Simulation summary

When monoclinic lanthanum magnesium titanate (P21/c, No. 14) is calculated with r2SCAN+rVV10, the volume is 12.1 Å3/atom. As measured, it has a volume of 12.10 Å³/atom (diffraction).
When V2Co21B6 (Fm-3m) is calculated with r2SCAN meta-GGA, the volume is 9.6 Å3/atom.